- SrGa2S2Se2 (space group Cccm), neutral S-on-Se antisite, 42-atom cell: r²SCAN calculated widest DOS gap near the Fermi level E_F 2.654 eV, calculated HOMO-LUMO gap 2.654 eV
- CrPS3Te, Co substitutional on Cr in a sheet, 1 out of 6: HSE06 calculated widest DOS gap near the Fermi level E_F 1.914 eV, calculated HOMO-LUMO gap 1.914 eV, total spin moment per cell 15 μB, largest atomic spin magnetic moment 3.105 μB
- cadmium germanium phosphide chalcopyrite: HSE06 calculated widest DOS gap near the Fermi level E_F 1.701 eV, calculated HOMO-LUMO gap 1.701 eV [experiment: band gap = 1.72 eV]
- ScAl2N3 (space group P-6m2), neutral N vacancy (next to 3 Al and 2 Sc), 48-atom cell: HSE06 calculated widest DOS gap near the Fermi level E_F 2.211 eV, calculated HOMO-LUMO gap 0.000 eV